When orthorhombic AsNbO₄ (Cmmm) is calculated with DFT (PBEsol), the hole mass (harmonic mean over directions) is 1.592 m_e, the shear modulus (Hill average) is 79.81 GPa and the Young's modulus (Hill average) is 206.2 GPa.
We ran DFT (PBE) on monoclinic Sn₂GeC (Cm) (remark: doubtful: it includes the strain energy of another functional's geometry) and found that its formation energy is 0.80 eV per atom.
We ran vdW-DF on a 2D form of Bi₂Te₃ and found that its ionization potential is 5.53 eV.
We ran PET-MAD-S 1.6 (machine-learned potential) on monoclinic GaY₂BSb₄ (Pm) and found that its bulk modulus is 54 GPa.
When trigonal VSe₂ (P3̄m1) is calculated with PBE+D3(BJ), the density of states within about 0.2 eV of the Fermi level is 0.709 states/eV per atom, the mean Fermi velocity is 3.229 10⁵ m/s and the spin polarisation near the Fermi level is 0.29 %.
We ran revPBE on wurtzite SiGe (P6₃mc) ((0001) plane strained biaxially by +3%, remaining dimensions unchanged) (remark: doubtful: so small a gap may close between the k-points) and found that its calculated band gap is 0.08 eV. As measured, Si0.5Ge0.5 (alloy, amorphous) has an optical gap of 1.43 eV (film, hydrogenated a-Si,Ge:H, about 50 at.% Ge, magnetron sputtered, Tauc plot).
We ran HSE06@PBE on orthorhombic CdZn₃O₄ (Amm2) and found that its calculated smallest direct gap is 1.944 eV. In the lab, CdZn3O4 (alloy, P63mc) shows a band gap of 2.46 eV (film, near-band-edge luminescence).
When W2CoCu (P4/mmm) is calculated with DFT (PBE) (remark: doubtful: it includes the strain energy of another functional's geometry), the formation energy is 0.25 eV per atom.
We ran DFT (PBE) on monoclinic GaAl₅N₆ (Cm) and found that its volume is 10.8 Å³ per atom.
We ran PBEsol0 on trigonal SnSi₂C₃ (P3m1) (-1% isotropic strain within the (0001) plane) and found that its calculated smallest direct gap is 3.500 eV.
When orthorhombic GeAl (Cmmm) is calculated with DFT (PBEsol), the volume is 17.4 Å³ per atom.
We ran SevenNet-l3i5 (machine-learned potential) on tetragonal YHF₂ (P4/mmm) and found that its shear modulus (Hill average) is 23.44 GPa, its Young's modulus (Hill average) is 63.60 GPa, its elastic constant C11 is 204.6 GPa, its elastic constant C12 is 19.85 GPa, its elastic constant C13 is 15.01 GPa and its elastic constant C33 is 162.2 GPa.
When In4SbN3 (P-43m) is calculated with PBE+D3(BJ), the density of states within about 0.2 eV of the Fermi level is 0.255 states/eV per atom.
We ran r2SCAN meta-GGA on trigonal Cs₂TiF₆ (P3̄m1) (ε_[11̄00] = +2.4%, uniaxial) and found that its mean transverse strain is -0.792 %.
When trigonal GaVCGe (P3m1) (pressure: 4.5 GPa) is calculated with DFT (PBEsol), the density of states within about 0.2 eV of the Fermi level is 0.567 states/eV per atom and the spin polarisation near the Fermi level is 7.28 %.
We ran rev-vdW-DF2 on trigonal Sc₂InGaO₆ (P3̄m1) (-0.8% isotropic strain within the (0001) plane) and found that its mean electron effective mass is 0.30 electron masses.
We ran PET-OMAD-S (machine-learned potential) on orthorhombic Ga₃AsSb₂ (Imm2) and found that its volume is 26.4 Å³ per atom.
We ran GLLB-SC on monoclinic Mg₃ZnCd₂S₃Se₃ (Cm) and found that its mean electron effective mass is 0.21 electron masses.
When monoclinic Sn₄Ge₃Si₅ (Cm) (+2% isotropic strain within the (100) plane) is calculated with SevenNet-l3i5 (machine-learned potential), the energy relative to the unstrained cell is 5.522 meV/atom and the mean in-plane stress, positive in tension is 1.597 GPa.
When Y2Zn3Sb4 (P-43m) (at 1 GPa) is calculated with DFT (PBEsol), the calculated smallest direct gap is 1.170 eV.
We ran DFT (PBE) on Ni6Tl4B (P63/mmc) and found that its net magnetic moment is 0.00 μB per atom.
When orthorhombic MgCdZn₂O₄ (Amm2) (ε_[010] = +0.75%, uniaxial) is calculated with DFT (PBE), the lowest optical phonon at the zone centre (negative if imaginary) is 56.25 cm⁻¹.
We ran r2SCAN meta-GGA on orthorhombic TaNbAsP (Imm2) (+0.5% isotropic strain within the (100) plane) (remark: doubtful: the k-mesh, or the interpolation on it, may be too coarse) and found that its density of states within about 0.2 eV of the Fermi level is 0.137 states/eV per atom.
We ran DFT (PBE) on MgCdS2 (R-3m) (-1.5% biaxial strain in the (0001) plane) and found that its mean electron effective mass is 0.29 electron masses.